In experiments on FeCO3 (R-3c), the static permittivity is 7 (siderite, mineral, radio to microwave frequency).
Q: What does r2SCAN+U, with HSE06's ε∞ give for calcite-type iron carbonate?
A: The static dielectric constant ε0 is 7.5.

When Y3Al5O12 (Ia-3d) is measured, the static permittivity is 10.6 (300 K, whispering-gallery modes).
Q: What does PBE0 give for YAG (YAG) in Ia3̄d, No. 230?
A: The static dielectric constant ε0 is 11.1.

In the lab, MgMoO4 (C2/m) shows a static permittivity of 7.07 (ceramic, at microwave frequency).
Task: estimate the r2SCAN+D4 result for wolframite-type magnesium molybdate.
Answer: static dielectric constant ε0 14.3

As measured, BiB3O6 (C2) has a static permittivity of 13.8 (α, single crystal, 298 K, component eps33, constant stress).
Task: estimate the RPBE result for α-BiB3O6 in C2 (remark: it relaxed far from the starting structure).
Answer: static dielectric constant ε0 8.3

Q: What does r2SCAN+D3 give for alpha-lithium zinc phosphate?
A: The static dielectric constant ε0 is 5.6.

Experimentally, BaHo2ZnO5 (Pnma) has a static permittivity of 17.2 (ceramic, at 9.8 GHz).
Task: estimate the revPBE result for BaHo₂ZnO₅ in Pnma, No. 62.
Answer: static dielectric constant ε0 24.9

Measurements on LaGaO3 (Pnma) find a static permittivity of 25 (perovskite, 298 K).
Q: What does PBE+D3 give for orthorhombic lanthanum gallate in Pnma, No. 62?
A: The static dielectric constant ε0 is 27.5.

In the lab, KBr (Fm-3m) shows a static permittivity of 5 (single crystal, 293 to 298 K, at 1 kHz).
Task: estimate the revPBE result for rock-salt KBr in Fm-3m.
Answer: static dielectric constant ε0 6.7

Measurements on ZnS (ZnS type) find a static permittivity of 8.3.
Task: estimate the PBEsol result for wurtzite zinc sulfide.
Answer: static dielectric constant ε0 8.8

Q: What does r2SCAN+D3 give for tetragonal cadmium diphosphide?
A: The static dielectric constant ε0 is 10.6.

Measurements on Sr2InNbO6 (phase not stated) find a static permittivity of 26 (ceramic, microwave frequency).
Q: What does r2SCANh give for double perovskite Sr₂InNbO₆ in P2₁/c, No. 14?
A: The static dielectric constant ε0 is 24.3.

As measured, KI (Fm-3m) has a static permittivity of 4.9 (at 2 MHz).
Task: estimate the PBE0 result for potassium iodide in Fm3̄m, No. 225.
Answer: static dielectric constant ε0 5.5